Computed values

Q: What does HSE12s give for NiPtAl2 (Fm-3m)?
A: The lowest optical phonon frequency at Γ (imaginary shown as negative) is 115.9 cm-1.

Q: What does PET-OMat-S (machine-learned potential) give for RhCu3 (Pmmm) (remark: without LO-TO splitting)?
A: The highest Γ-point phonon frequency is 246 cm-1.

Q: What does SCAN+rVV10 give for CdNiSnSe4 (I-4) (remark: not the ground state; doubtful: the run may have ended in a false, metastable or unconverged electronic or spin state)?
A: The density of states within about 0.2 eV of the Fermi energy is 0.500 states/eV per atom and the spin polarization around the Fermi energy is -98.58 %.

Task: estimate the DFT-r2SCAN result for Ti4Co7Ni (P2/m).
Answer: lowest optical phonon frequency at Γ (imaginary shown as negative) -31.61 cm-1

Q: What does PET-OMat-S (machine-learned potential) give for K2Na2HfTe4 (C222)?
A: The formation energy from the elements is -0.94 eV atom⁻¹.

Q: What does DFT-r2SCAN give for LaVO4 (I41/a)?
A: The theoretical direct gap Eg,dir is 3.577 eV.

Q: What does DFT-PBEsol give for LaSe2 (lanthanum diselenide) (Immm) (biaxially strained by +0.75% in the (010) plane)?
A: The lowest optical phonon frequency at Γ (imaginary shown as negative) is 10.84 cm-1.

Experiment gives MnTe2 (Pa-3) a formation enthalpy of -124.7 kJ/mol, or -0.4308 eV/atom (powder, 298 K, EMF with liquid electrolyte).
Task: estimate the r²SCAN+rVV10 result for MnTe2 (manganese ditelluride) (P-3m1).
Answer: formation energy from the elements -0.43 eV atom⁻¹